Simulation summary

DFT (LDA) predicts that Sb substituting for Te (site 1 of 2) in Mo2SSeTe2 (P3m1) (1 in 8) (remark: doubtful: it includes the strain energy of another functional's geometry) has a substitution energy of 0.71 eV.
DFT-PBE predicts that the (11-20) surface of CuPt-ordered InGaSb2 (8.9 Å film) has a calculated electronic band gap of 0.75 eV. In experiments on bulk Ga0.5In0.5Sb (alloy, F-43m), the band gap is 0.34 eV.
PET-OMat-S (machine-learned potential) gives Ge substituting for Si (site 2 of 4) in TiPt3Si4 (Pm) (1 in 16) a substitution energy of 0.31 eV.
DFT-PBE predicts that Pb3SSeTe (P3m1) has a bulk modulus K of 45 GPa.
PBE+D3(BJ) gives 12R-PbI2 (R-3m) a unit cell dimension a of 4.544 Å, a lattice constant c of 41.92 Å, a mass per unit volume of 6.128 g/cm^3, an average nearest-neighbor distance of 3.237 Å and an average layer-to-layer distance of 6.987 Å. When it is measured, a = 4.557, c = 41.874 Å (diffraction). When PbI2 (2H, P-3m1) is measured, the density is 6.16 g/cm³.
DFT-r2SCAN gives Pd2Pt2GeSi3 (Pm) a density of electronic states g(E) within roughly 0.4 eV on either side of the Fermi level of 0.270 states/eV per atom.
PBE+D3(BJ) predicts that GeSe2 (germanium diselenide) (Ibam) (remark: doubtful) has an ε∞ (isotropic average) of 7.111 and an isotropically averaged refractive index n(λ → ∞) of 2.667. Experiment gives GeSe2 (phase not stated) a refractive index of 2.65 (at 589 nm, least principal value).
DFT (LDA) gives the (110) surface of TaC (tantalum monocarbide) (F-43m) (10.2 Å film) a density of electronic states g(E) within roughly 0.2 eV on either side of the Fermi level of 0.428 states/eV per atom.
DFT-r2SCAN gives the (100) surface of D022 VAl3 (I4/mmm) (3.8 Å film) a surface energy σ of 2.10 J/m².
DFT-r2SCAN predicts that a neutral N vacancy (next to 6 Hf) in Hf2Zr2CN3 (P-6m2) (32-atom cell, from the pure elements) (remark: doubtful: it includes the strain energy of another functional's geometry) has a formation energy of 4.74 eV.
DFT-PBEsol gives the (010) surface of Au2O3 (auric oxide) (Fdd2) (9.6 Å film) a CBM depth below vacuum of 6.40 eV.
MEAM (force field) gives the (100) surface of CoFe (C2/m) (8.5 Å film) a surface energy σ of 2.42 J/m².
PET-MAD-S 1.6+D3(BJ) (machine-learned potential) gives WMoO4 (Cm) a lowest ω_opt(Γ) (< 0 if imaginary) of 204.4 cm-1.
DFT-PBE gives c-boron nitride a calculated electronic band gap of 4.45 eV. When it is measured, the band gap is 6.4 eV (zincblende, 300 K, indirect).
MEAM (force field) gives MnFe3 (P4/mmm) a cell volume per atom of 11.9 Å3/atom.
DFT (LDA) gives an As_{Se} center (next to 3 W) in WMoSe2Te2 (P3m1) (25% As) (remark: doubtful) a total spin moment ms of the cell of 0.464 μB and a maximum local spin moment of 0.185 μB.
PET-OMAD-S (machine-learned potential) gives rock-salt GaN (Fm-3m) a cell volume per atom of 9.4 Å3/atom. Experimentally, GaN (P63mc) has a volume of 11.52 Å³/atom (diffraction).
PET-OMat-S (machine-learned potential) gives InAlPAs (C2) a cell volume per atom of 24.8 Å3/atom.
DFT-PBEsol gives the (111) surface of SrBi3 (Pm-3m) (11.5 Å film) a density of electronic states g(E) within roughly 0.2 eV on either side of the Fermi level of 0.673 states/eV per atom.
PET-OMAD-S (machine-learned potential) predicts that Sc4InGa3N8 (P2/m) has a ΔEf of -1.02 eV atom⁻¹.
revPBE predicts that the (0001) surface of omega-hafnium (16.2 Å film) (remark: doubtful: it includes the strain energy of another functional's geometry) has a surface energy σ of 1.55 J/m².
DFT-PBE predicts that RhCoNi3 (Imm2) has a magnetic moment of 0.93 μ_B/atom.
DFT-PBEsol gives a neutral Si-on-Sn antisite (site 1 of 3) in Sn3GeSi2N8 (Pm) (28-atom cell) an average outward displacement of the defect's nearest neighbors of -0.247 Å and a displacement d_max of the most displaced host atom of 0.316 Å.
DFT-PBEsol gives the (11-20) surface of theta-TaN (P-6m2) (4.4 Å film) an E_vac − EF of 4.23 eV. In experiments on TaN (phase not stated), the work function is 4.3 eV (film, approximate, gate metal).